Benchmark for C6O2F4 (P21/c)

Volume. In the lab it is 12.27 Å³/atom (100 K, diffraction). Calculations give 11.85 Å³/atom with r²SCAN+D4 and 11.47 Å³/atom with r²SCAN+rVV10.